Task: estimate the PBEsol result for double perovskite LiBa2O6I.
Answer: volume per atom 14 A^3/atom

Q: What does HSE06 give for CoCuAl4 [R-3m, no. 166]?
A: The volume per atom is 15 A^3/atom.

Q: What does HSE06 give for rocksalt aluminum monophosphide?
A: The volume per atom is 16 A^3/atom.

Task: estimate the r2SCAN result for Ti5NbCN5 [P3m1, no. 156].
Answer: volume per atom 10 A^3/atom

Q: What does OFR2 give for BaCu2Ni [R3m, no. 160]?
A: The volume per atom is 20 A^3/atom.

Task: estimate the SOGGA result for CsNdS2 [P63/mmc, no. 194] (at 3 GPa) (remark: doubtful: the run may have ended in a false, metastable or unconverged electronic or spin state).
Answer: volume per atom 27 A^3/atom

Task: estimate the PET-OMAD-S+D3(BJ) (machine-learned potential) result for orthorhombic silicon(IV) sulfide.
Answer: volume per atom 22 A^3/atom
In experiments on it, the volume is 24.65 Å³/atom (diffraction).

Task: estimate the GAM result for MgSc2GeO6 [P-3m1, no. 164] (+1.6% biaxial strain in the (0001) plane).
Answer: volume per atom 13 A^3/atom

Q: What does PET-OMat-S (machine-learned potential) give for ZrPtGe [F-43m] (-1.5% biaxial strain in the (001) plane)?
A: The volume per atom is 20 A^3/atom.
As measured, unstrained ZrPtGe (Pnma) has a volume of 16.91 Å³/atom (295 K, diffraction).

Task: estimate the vdW-DF result for PtCuAl2 [I-4m2, no. 119].
Answer: volume per atom 15 A^3/atom

Q: What does mBEEF give for CGSe [P-4m2, no. 115]?
A: The volume per atom is 22 A^3/atom.
Experimentally, CuGaSe2 (I-42d) has a volume of 21.76 Å³/atom (293 K, diffraction).

Task: estimate the PET-MAD-S 1.6 (machine-learned potential) result for Na6OPo2 [P-3m1, no. 164].
Answer: volume per atom 25 A^3/atom

Task: estimate the GFN1-xTB (tight binding) result for Al4P2AsSb [Amm2, no. 38] (-0.75% biaxial strain in the (001) plane).
Answer: volume per atom 22 A^3/atom

Q: What does r2SCAN+rVV10 give for Ge4SSeTe2 [Pm, no. 6]?
A: The volume per atom is 25 A^3/atom.

Q: What does r2SCAN give for YAuIn5 [P4/mmm, no. 123]?
A: The volume per atom is 24 A^3/atom.

Q: What does PBEsol give for ZnB2SiO6 [R-3, no. 148]?
A: The volume per atom is 8 A^3/atom.

Task: estimate the CAM-B3LYP+SOC result for Hg2SnGeP4 [I-4, no. 82].
Answer: volume per atom 24 A^3/atom

Task: estimate the PET-OMAD-S (machine-learned potential) result for WSi2 [Fmmm].
Answer: volume per atom 13 A^3/atom
Measurements on WSi2 (I4/mmm) find a volume of 13.48 Å³/atom (diffraction).

Task: estimate the HSE06 result for KO3Cl phase II (remark: doubtful: it relaxed to a cell whose proportions differ from the given one's by over 8%).
Answer: volume per atom 17 A^3/atom
Experiment gives KO3Cl (P21/m) a volume of 17.05 Å³/atom (diffraction).

Q: What does r2SCAN give for RuCu3 [Cmmm, no. 65]?
A: The volume per atom is 12 A^3/atom.

Task: estimate the PET-MAD-S 1.6 (machine-learned potential) result for chalcopyrite zinc tin nitride (+1% biaxial strain in the (001) plane).
Answer: volume per atom 14 A^3/atom

Task: estimate the mBEEF result for MoSi2-type Au2Al [I4/mmm] (+3% biaxial strain in the (110) plane).
Answer: volume per atom 16 A^3/atom

Q: What does r2SCAN give for iridium triantimonide [Im-3, no. 204] (-2.4% biaxial strain in the (111) plane)?
A: The volume per atom is 25 A^3/atom.
In the lab, unstrained IrSb3 (Im-3) shows a volume of 24.76 Å³/atom (diffraction).

Task: estimate the vdW-DF3-opt2 result for Cs2LiRhCl6 [P-3m1, no. 164].
Answer: volume per atom 26 A^3/atom